1. trigonal CdZnSeTe (space group #156), +2.4% uniaxial strain along [11-20]: Stillinger-Weber (force field) (remark: without LO-TO splitting) highest Γ-point phonon frequency 299 cm-1
2. cubic YSn3 (space group #225), on the lattice of YCd3: DFT-r2SCAN electronic DOS in a window of about ±0.2 eV centered on the Fermi energy 0.699 states/eV per atom, single-crystal elastic constant C11 16.06 GPa, single-crystal elastic constant C12 171.1 GPa, single-crystal elastic constant C44 7.40 GPa
3. AgInW2O8 (space group P2): PET-OMAD-S+D3(BJ) (machine-learned potential) volume per atom 12.1 Å³ per atom [measured: AgInW2O8 (P2/c): volume 12.95 Å³/atom (diffraction)]
4. zinc-blende InP (space group F-43m): PW91 Poisson's ratio from the Hill-averaged bulk and shear moduli 0.276, empirical Vickers hardness estimate 4.796 GPa, polycrystalline longitudinal elastic wave velocity vl 4.725 km/s, transverse acoustic velocity vT in polycrystalline form 2.627 km/s, Debye temperature from elastic constants 292.9 K [measured: Poisson's ratio 0.36, Vickers hardness 530 kgf/mm², or 5.2 GPa (single crystal), longitudinal speed of sound 5.16 km/s, transverse speed of sound 3.1 km/s (zincblende, 300 K), Debye temperature 322 K (referred to 0 K)]
5. Li8GeO6 (space group R-3), -0.8% biaxial strain in the (0001) plane: rigid-ion Morse (force field) volume per atom 8.2 Å³ per atom [measured: unstrained Li8GeO6 (P63cm): volume 9.37 Å³/atom (diffraction)]
6. Ta5MoC6 (space group P-3m1): PET-MAD-S 1.6 (machine-learned potential) formation energy from the elements -0.60 eV per atom
7. CeO (space group R3m), at 9 GPa: DFT-PBEsol (remark: not the ground state) volume per atom 18.1 Å³ per atom
8. L10 CoPd: MACE-MPA-0 (machine-learned potential) volume per atom 13.4 Å³ per atom
9. Na4V5O12 (space group P-3): PBE+U unit-cell parameter a 5.366 angstrom, c-axis length 9.550 angstrom
10. trigonal PbSbAsO6 (space group #149), +1.2% biaxial strain in the (0001) plane: DFT-PBE calculated smallest direct gap 2.141 eV
11. Janus SnSSe (space group #156): rev-vdW-DF2 GH 19.25 GPa, E_VRH 48.44 GPa, single-crystal elastic constant C11 103.4 GPa, single-crystal elastic constant C12 29.39 GPa, single-crystal elastic constant C13 16.98 GPa
12. hexagonal HfW2MoN4 (space group #187), +0.5% uniaxial strain along [0001]: DFT-PBEsol average lateral strain -0.139 %
13. orthorhombic CsPbI2Br (space group #47), started as P21/m: PET-OMat-S+D3(BJ) (machine-learned potential) formation energy from the elements -1.35 eV per atom
14. rhombohedral La2ScAlO6 (space group #148), +1.6% biaxial strain in the (0001) plane: DFT-PBEsol (remark: doubtful) CBM effective mass 2.19 m_0
15. rhombohedral AgSbV2O6 (space group #146): CHGNet 0.3.0 (machine-learned potential) volume per atom 13.4 Å³ per atom
16. rhombohedral LiMnS2 (space group #166), -2.25% biaxial strain in the (10-10) plane, other dimensions held: DFT-PBE (remark: not the ground state) net magnetization 0.98 μB per atom